Simulation summary

## strontium gallium silicide (SrGaSi) (space group I4₁md, #109)
DFT (LDA) results
D(E) averaged from about 0.2 eV below to about 0.2 eV above E_F: 0.434 states/eV per atom

## nickel cobalt oxide (NiCoO₂) (space group R-3m, #166), ε_biax = +3.6% in the (0001) plane, all other strains zero
DFT-r2SCAN results
D(E) averaged from about 0.2 eV below to about 0.2 eV above E_F: 0.231 states/eV per atom
average Fermi velocity: 3.700 10⁵ m/s
elastic strain energy: 30.72 meV atom⁻¹
average in-plane stress (σ_xx + σ_yy)/2 (tensile > 0): 13.42 GPa

## TaPt (space group Cmcm), +3% biaxial strain in the (010) plane, other dimensions held
optB86b-vdW results
D(E) averaged from about 0.2 eV below to about 0.2 eV above E_F: 0.879 states/eV per atom
average Fermi velocity: 3.091 10⁵ m/s

## CoNi3 (space group R-3m), +1.6% biaxial strain in the (0001) plane
HISS results
remark: doubtful: it relaxed to a cell whose proportions differ from the given one's by over 8%
D(E) averaged from about 0.2 eV below to about 0.2 eV above E_F: 0.278 states/eV per atom
spin polarisation near the Fermi level: -25.23 %
largest local spin magnetic moment μ_spin: 1.997 μB
elastic strain energy: 4.051 meV atom⁻¹
average in-plane stress (σ_xx + σ_yy)/2 (tensile > 0): 3.212 GPa
experiment: unstrained CoNi3 (alloy, Fm-3m): ordered moment = 1.9 μB (for Co, neutron diffuse scattering)

## Y2CdCu3 (space group P4mm)
LAK results
D(E) averaged from about 0.2 eV below to about 0.2 eV above E_F: 0.258 states/eV per atom

## ordered ScMg₀.₅Zn₀.₅ (space group P4/mmm, #123), at the lattice parameters of Sc₂AgZn
HSEsol results
D(E) averaged from about 0.2 eV below to about 0.2 eV above E_F: 0.733 states/eV per atom
average Fermi velocity: 3.457 10⁵ m/s

## Ni-In compound Ni₂In (space group Fd-3m, #227)
DFT-r2SCAN results
D(E) averaged from about 0.2 eV below to about 0.2 eV above E_F: 1.191 states/eV per atom

## titanium niobium antimonide (Ti₂NbSb) (space group Ama2, #40)
DFT-PBEsol results
D(E) averaged from about 0.2 eV below to about 0.2 eV above E_F: 1.415 states/eV per atom
polycrystalline shear modulus in the Voigt-Reuss-Hill approximation: 36.79 GPa
VRH Young's modulus: 101.9 GPa
Poisson's ratio from the Hill-averaged bulk and shear moduli: 0.385
longitudinal wave speed c_L in a polycrystal: 5.153 km s⁻¹
v_t (polycrystal): 2.227 km s⁻¹

## lutetium silver oxide (LuAgO) (space group P4/nmm, #129)
DFT-r2SCAN results
D(E) averaged from about 0.2 eV below to about 0.2 eV above E_F: 0.164 states/eV per atom

## In₂NAs (space group P3m1, #156)
TM results
D(E) averaged from about 0.2 eV below to about 0.2 eV above E_F: 0.180 states/eV per atom
average Fermi velocity: 3.652 10⁵ m/s

## ordered In₀.₅Ga₀.₅Bi (space group P-4m2, #115), at the lattice parameters of InGaSb₂
DFT-r2SCAN results
D(E) averaged from about 0.2 eV below to about 0.2 eV above E_F: 0.042 states/eV per atom

## Y-Co-Al-Sn compound Y₃CoAl₃Sn₂ (space group P-62m, #189)
DFT-r2SCAN results
D(E) averaged from about 0.2 eV below to about 0.2 eV above E_F: 0.327 states/eV per atom

## Fe-Co-Al compound Fe₂Co₂Al (space group R-3m, #166)
DFT-HSE06 results
D(E) averaged from about 0.2 eV below to about 0.2 eV above E_F: 0.290 states/eV per atom
spin polarisation near the Fermi level: -14.09 %
polycrystalline shear modulus in the Voigt-Reuss-Hill approximation: 104.4 GPa
VRH Young's modulus: 253.2 GPa
elastic tensor component C11: 313.1 GPa
elastic tensor component C12: 81.89 GPa

## Sc-Zn-Al compound Sc₃ZnAl₂ (space group P4/mmm, #123), -3% equibiaxial strain in (110)
HSEsol results
D(E) averaged from about 0.2 eV below to about 0.2 eV above E_F: 0.391 states/eV per atom
elastic strain energy: 23.60 meV atom⁻¹
average in-plane stress (σ_xx + σ_yy)/2 (tensile > 0): -7.228 GPa

## YCuBC (space group P4/nmm, #129)
DFT-r2SCAN results
D(E) averaged from about 0.2 eV below to about 0.2 eV above E_F: 0.251 states/eV per atom

## ZrWN2 (space group P-6m2)
r²SCAN+SOC results
D(E) averaged from about 0.2 eV below to about 0.2 eV above E_F: 0.379 states/eV per atom
average Fermi velocity: 5.777 10⁵ m/s

## PdSbAs (space group Pmn2₁, #31), -0.8% equibiaxial strain in (001)
r²SCAN+SOC results
D(E) averaged from about 0.2 eV below to about 0.2 eV above E_F: 0.373 states/eV per atom
elastic strain energy: 1.750 meV atom⁻¹
average in-plane stress (σ_xx + σ_yy)/2 (tensile > 0): -1.650 GPa

## tungsten silicide (W₃Si₄) (space group I4/mmm, #139)
DFT-r2SCAN results
D(E) averaged from about 0.2 eV below to about 0.2 eV above E_F: 0.169 states/eV per atom

## Ti2NbRhAl4 (space group Pmmm)
LAK results
D(E) averaged from about 0.2 eV below to about 0.2 eV above E_F: 0.632 states/eV per atom

## platinum palladium silicide (PtPdSi₄) (space group P4/mmm, #123), at a pressure of 10 GPa
DFT-HSE06 results
D(E) averaged from about 0.2 eV below to about 0.2 eV above E_F: 0.170 states/eV per atom

## Zr-Mo-Ru compound Zr₃MoRu₂ (space group P4/mmm, #123)
LAK results
D(E) averaged from about 0.2 eV below to about 0.2 eV above E_F: 0.649 states/eV per atom

## bismuth oxytelluride (space group I4/mmm, #139), uniaxial [001] strain of +3%
TM results
D(E) averaged from about 0.2 eV below to about 0.2 eV above E_F: 0.064 states/eV per atom
elastic strain energy: 4.064 meV atom⁻¹
longitudinal stress in uniaxial tension (+) or compression (−): 2.335 GPa

## hexagonal Sb2Te (space group P-3m1), +0.8% uniaxial strain along [1-100]
r²SCAN+D3(BJ) results
D(E) averaged from about 0.2 eV below to about 0.2 eV above E_F: 0.070 states/eV per atom
elastic strain energy: 0.314 meV atom⁻¹
longitudinal stress in uniaxial tension (+) or compression (−): 0.414 GPa

## iron aluminum germanide (FeAlGe) (space group P4/nmm, #129), shear strain of +4.5% between the [110] and [001] directions
DFT (LDA) results
D(E) averaged from about 0.2 eV below to about 0.2 eV above E_F: 0.589 states/eV per atom

## yttrium germanide (YGe₃) (space group Cmcm, #63)
AM05 results
D(E) averaged from about 0.2 eV below to about 0.2 eV above E_F: 0.312 states/eV per atom

## lanthanum zirconium nitride (LaZr₂N₃) (space group I4/mmm, #139)
r²SCAN+SOC results
D(E) averaged from about 0.2 eV below to about 0.2 eV above E_F: 0.273 states/eV per atom

## niobium monoselenide (space group P6₃/mmc, #194)
HISS results
D(E) averaged from about 0.2 eV below to about 0.2 eV above E_F: 0.561 states/eV per atom
average Fermi velocity: 6.433 10⁵ m/s

## Ru-Co-Al compound Ru₂CoAl₃ (space group P4/mmm, #123)
r²SCAN+rVV10 results
D(E) averaged from about 0.2 eV below to about 0.2 eV above E_F: 0.611 states/eV per atom

## W-Ru-Al compound WRuAl₂ (space group I4/mmm, #139), at the lattice parameters of WRuNi₂
r²SCAN+rVV10 results
D(E) averaged from about 0.2 eV below to about 0.2 eV above E_F: 0.541 states/eV per atom
average Fermi velocity: 6.696 10⁵ m/s

## hafnium vanadium nitride (HfVN₂) (space group Pmmn, #59)
r²SCAN+SOC results
remark: not the ground state; doubtful
D(E) averaged from about 0.2 eV below to about 0.2 eV above E_F: 0.581 states/eV per atom

## mercury tin selenide (HgSnSe) (space group Cmme, #67), +2% equibiaxial strain in (001)
r²SCAN+rVV10 results
D(E) averaged from about 0.2 eV below to about 0.2 eV above E_F: 0.112 states/eV per atom
average in-plane stress (σ_xx + σ_yy)/2 (tensile > 0): 2.048 GPa

## Y-Au-Ag compound Y₂AuAg (space group Amm2, #38)
SOGGA results
D(E) averaged from about 0.2 eV below to about 0.2 eV above E_F: 0.796 states/eV per atom
average Fermi velocity: 3.429 10⁵ m/s